## CuS2 [Pnnm]
r²SCAN results
volume: 16 Å³ per atom
experimental value: CuS2 (P21): volume = 15.46 Å³/atom (293 K, diffraction)

## GdV2O4 [C2, #5]
r²SCAN+U results
volume: 12 Å³ per atom

## Sc0.125Gd0.875AlO3 [Pnma, #62], chemically disordered alloy
r²SCAN results
volume: 10 Å³ per atom

## akimotoite (MgSiO3)
r²SCAN results
volume: 9 Å³ per atom
experimental value: volume = 8.75 Å³/atom (diffraction)

## SrAl2O4 [P21]
r²SCAN results
volume: 14 Å³ per atom
experimental value: volume = 13.71 Å³/atom (diffraction)

## Sr1.5Ba0.5In2O5 [Ima2, #46], chemically disordered alloy
r²SCAN results
volume: 16 Å³ per atom

## Cu2Cd0.083Zn0.917GeSe4 [I-42m], random alloy
r²SCAN results
volume: 22 Å³ per atom

## AlPS4 [C2/m]
r²SCAN+rVV10 results
volume: 20 Å³ per atom
experimental value: AlPS4 (P222): volume = 23.99 Å³/atom (diffraction)

## Y0.1La0.9NbO4 [C2/c, #15], chemically disordered alloy
r²SCAN results
volume: 14 Å³ per atom

## PbFCl-type EuIF
r²SCAN+rVV10 results
volume: 26 Å³ per atom

## Ba4PtTi2O10 [Cmce]
r²SCAN results
volume: 15 Å³ per atom
experimental value: volume = 14.81 Å³/atom (diffraction)

## BaCdCoF6 [P-31c, #163]
r²SCAN+U results
volume: 17 Å³ per atom

## CuB0.5Fe0.5S2 [I-42d], random alloy
r²SCAN results
volume: 16 Å³ per atom

## In0.25Fe1.75O3 [R-3c, #167], chemically disordered alloy
r²SCAN+U results
volume: 10 Å³ per atom

## C16H34Cu2N8O2PtS4 [P-1, #2]
r²SCAN+rVV10 results
volume: 10 Å³ per atom

## Th2Pd2In [P4/mbm]
r²SCAN results
volume: 24 Å³ per atom

## Hg0.733V0.267Se [F-43m], random alloy
r²SCAN+rVV10 results
volume: 28 Å³ per atom

## Cr0.75Sc0.25N [Fm-3m, #225], chemically disordered alloy
r²SCAN results
volume: 9 Å³ per atom

## RhMn0.5Al0.5 [Pm-3m, #221], chemically disordered alloy
r²SCAN results
volume: 14 Å³ per atom

## ZrIr0.5Mn0.5Ge [Pnma], random alloy
r²SCAN results
volume: 17 Å³ per atom

## ordered CuIn0.5Al0.5Se2 [I-4, #82]
r²SCAN results
volume: 23 Å³ per atom

## SrCa(O2)2 [C2]
r²SCAN results
volume: 14 Å³ per atom

## hexagonal YGaO3 [P63cm]
r²SCAN results
volume: 12 Å³ per atom

## B2 RuGa [Pm-3m, #221]
r²SCAN results
volume: 13 Å³ per atom
experimental value: volume = 13.64 Å³/atom (diffraction)